{"formula": "ilmenite-type TiCoO3", "case": "-1.5% equibiaxial strain in (10-10)", "xc": "DFT-PBE", "largest spin moment on one atom [μB]": 2.427, "energy relative to the unstrained cell [meV/atom]": 3.767, "mean in-plane stress, positive in tension [GPa]": -3.901, "experiment": "unstrained TiCoO3 (ilmenite, R-3): ordered moment = 3.08 μB (for Co, 1.5 K, neutron powder diffraction)"}
{"formula": "VGaLiO4", "sg": "C2/c, monoclinic", "xc": "DFT-r2SCAN", "largest spin moment on one atom [μB]": 0.980}
{"formula": "FeZnAsCl", "sg": "Cm", "case": "-1.2% biaxial strain in the (001) plane", "xc": "PBE+D3(BJ)", "largest spin moment on one atom [μB]": 3.112, "energy relative to the unstrained cell [meV/atom]": 1.200, "mean in-plane stress, positive in tension [GPa]": -0.783}
{"formula": "rutile-type CoF2", "xc": "DFT-r2SCAN", "remark": "not the ground state", "largest spin moment on one atom [μB]": 2.703, "experiment": "ordered moment = 2.57 μB (for Co, at a low temperature)"}
{"formula": "CrSBr", "case": "2D slab", "xc": "PBE+U", "largest spin moment on one atom [μB]": 2.976}
{"formula": "ScFeO3", "sg": "R32, rhombohedral", "xc": "PBEsol+U", "largest spin moment on one atom [μB]": 4.218, "experiment": "ScFeO3 (R3c): ordered moment = 3.71 μB (for Fe, roughly, at 5 K)"}
{"formula": "ilmenite-type MnGeO3", "sg": "R-3", "case": "+2.4% biaxial strain in the (0001) plane", "xc": "PBE+U", "largest spin moment on one atom [μB]": 4.507, "experiment": "MnGeO3 (R-3): ordered moment = 4.6 μB (for Mn, at 4.2 K, by neutron diffraction, on a powder)"}
{"formula": "MnV2O3F3", "sg": "Pmn21, orthorhombic", "xc": "PBE+U", "largest spin moment on one atom [μB]": 4.460}
{"formula": "fresnoite-type VBa2Si2O8", "xc": "DFT-r2SCAN", "largest spin moment on one atom [μB]": 1.020}
{"formula": "FeRbPO4", "sg": "P21, monoclinic", "xc": "PBE+U", "largest spin moment on one atom [μB]": 3.730}
{"formula": "SnMn2S4", "sg": "Cmmm, orthorhombic", "case": "-1.2% equibiaxial strain in (001)", "xc": "DFT-r2SCAN", "largest spin moment on one atom [μB]": 4.275}
{"formula": "TiMn3O6", "sg": "R3", "xc": "HSEsol", "largest spin moment on one atom [μB]": 3.985}
{"formula": "VWS4", "sg": "P-6m2, hexagonal", "case": "constrained to the WMoS4 lattice", "xc": "DFT-HSE06", "largest spin moment on one atom [μB]": 1.144}
{"formula": "CaCuCl4", "case": "sheet", "xc": "DFT-PBEsol", "largest spin moment on one atom [μB]": 0.517}
{"formula": "MnTi2Ca2O8", "sg": "C2/m, monoclinic", "case": "+1% equibiaxial strain in (001)", "xc": "DFT-PBEsol", "largest spin moment on one atom [μB]": 2.383, "energy relative to the unstrained cell [meV/atom]": 1.467, "mean in-plane stress, positive in tension [GPa]": 1.978}
{"formula": "NiMnP2S6", "sg": "C2, monoclinic", "case": "-1.2% equibiaxial strain in (001)", "xc": "rev-vdW-DF2", "largest spin moment on one atom [μB]": 4.034, "energy relative to the unstrained cell [meV/atom]": 2.877, "mean in-plane stress, positive in tension [GPa]": -1.936}